{"formula": "Cu3AlTe4", "sg": "Pmn21", "xc": "r²SCAN", "bulk elastic modulus [GPa]": 58}
{"formula": "HgBr2", "sg": "R-3m", "xc": "HSE06", "calculated energy gap [eV]": 2.6, "expt.": "HgBr2 (Cmc21): band gap = 3.3 eV"}
{"formula": "Zn2ScAlO5 (21-30)", "sg": "P63/mmc", "xc": "r²SCAN", "E_surf [J/m2]": 1.3}
{"formula": "Li3CrF6", "sg": "P21/c", "xc": "r2SCAN+U", "remark": "the magnetic order is undecided", "maximum local magnetic moment [Bohr magnetons]": 2.40, "saturation magnetisation μ_0M_s [T]": 0.37, "energy of the lowest non-ferromagnetic order relative to the ferromagnetic state [meV per magnetic atom]": 0.0}
{"formula": "YAu2O4", "sg": "I41/a", "xc": "PBEsol", "ρ_calc [g/cm3]": 10.27, "decomposition energy (negative if stable) [meV atom⁻¹]": 56, "total DOS at the Fermi energy [per eV per atom]": 0.67}
{"formula": "Ni11O12", "sg": "C2/m", "xc": "r2SCAN+U", "G [GPa]": 96, "E [GPa]": 248}
{"formula": "GdAuTi2O6 (001)", "sg": "Pmc21", "xc": "r²SCAN", "E_surf [J/m2]": 0.8}
{"formula": "Hg2In4O2S5Cl2", "sg": "Pm", "xc": "r2SCAN+rVV10", "bulk elastic modulus [GPa]": 38}
{"formula": "HfO2", "sg": "C2/m", "xc": "G0W0 with the Bethe-Salpeter equation (from r2SCAN)", "calculated Eg^opt (G0W0+BSE) [eV]": 5.85, "lowest direct exciton energy (G0W0+BSE) [eV]": 5.85, "calculated binding energy of the exciton associated with the optical gap [eV]": 0.63, "expt.": "HfO2 (phase not stated): band gap = 5.65 eV (300 K)"}
{"formula": "calcite-type AlBO3", "xc": "r2SCAN's bands and phonons, by Fröhlich's formula", "dimensionless Fröhlich carrier–phonon coupling (greater of αe and αh, r²SCAN phonons)": 3.2}
{"formula": "Sc2TaC2N", "sg": "P-3m1", "xc": "Meep, on r2SCAN", "WGP extinction ratio at 248 nm [dB]": 49.1, "wire-grid transmittance T at λ = 248 nm [%]": 40}
{"formula": "Ta2NbB3O12", "sg": "I41/amd", "xc": "r²SCAN", "ρ_calc [g/cm3]": 7.08, "decomposition energy (negative if stable) [meV atom⁻¹]": 0, "cohesive energy Ec [eV atom⁻¹]": 7.05}
{"formula": "BiInSe", "sg": "Pnma", "case": "temperature: 300", "xc": "Boltzmann equation in r2SCAN+rVV10", "average κL at 300 K (BTE, r2SCAN) [W m⁻¹ K⁻¹]": 3.13, "lowest principal lattice thermal conductivity at 300 K from the phonon Boltzmann equation with r2SCAN force constants [W m⁻¹ K⁻¹]": 1.56, "r2SCAN Boltzmann-transport lattice thermal conductivity anisotropy (highest/lowest direction) at 300 K": 3.44, "mean relative phonon linewidth at 300 K (BTE, r2SCAN) [%]": 0.98, "proportion of κL due to wave-like phonon tunnelling at 300 K (Boltzmann equation, r2SCAN) [%]": 1.39}
{"formula": "wurtzite BeTe", "xc": "r2SCAN+rVV10", "ρ_calc [g/cm3]": 5.06, "cohesive energy Ec [eV atom⁻¹]": 3.65, "expt.": "BeTe (F-43m): cohesive energy = 661 kJ/mol, or 3.43 eV per atom (heats of formation); BeTe (zincblende, F-43m): density = 5.09 g/cm³ (calculated density)"}
{"formula": "SrAcGaTiO6", "sg": "P42/mmc", "xc": "PBE0", "E_f [eV atom⁻¹]": -3.1}
{"formula": "K2LiAsO4", "sg": "Pbca", "xc": "HSE06", "calculated energy gap [eV]": 5.5}
{"formula": "NiPSe", "sg": "Pbcn", "xc": "r2SCAN+rVV10", "E_f [eV atom⁻¹]": -0.4}
{"formula": "CuGaGeSiAsP3 (001)", "sg": "P1", "xc": "r²SCAN", "remark": "may be polar", "E_surf [J/m2]": 1.0}
{"formula": "Tb4Ga2O9", "sg": "P21/c", "case": "temperature: 300", "xc": "r²SCAN", "4ph scattering rate Γ_4ph normalised by the total rate for heat-carrying modes at 300 K (BTE with r2SCAN force constants) [%]": 21.0, "MFP below which phonons contribute 50% of κ_lat at 300 K (r²SCAN, BTE) [nm]": 28.7}
{"formula": "WMoO2S2", "sg": "Pmc21", "xc": "r2SCAN+rVV10", "E_f [eV atom⁻¹]": -1.4}
{"formula": "MnNi2Al3", "sg": "Cmmm", "xc": "r²SCAN", "ρ_calc [g/cm3]": 5.64, "decomposition energy (negative if stable) [meV atom⁻¹]": 62, "cohesive energy Ec [eV atom⁻¹]": 4.38, "total DOS at the Fermi energy [per eV per atom]": 0.49}
{"formula": "Nb3Te4", "sg": "P63/m", "xc": "r2SCAN+rVV10, from the Fermi surface", "mean plasma energy ħω_p [eV]": 1.61}
{"formula": "ScHf5CuTe2", "sg": "Amm2", "xc": "r2SCAN+rVV10", "atomic volume [Å³ per atom]": 21}
{"formula": "CaRe4Si2", "sg": "P42/mnm", "xc": "r2SCAN, with independent particles", "optical constant k of the film at 193 nm": 2.04, "film refractive index at 193 nm": 1.74, "thickness needed to block 193 nm light to OD 3 [nm]": 52}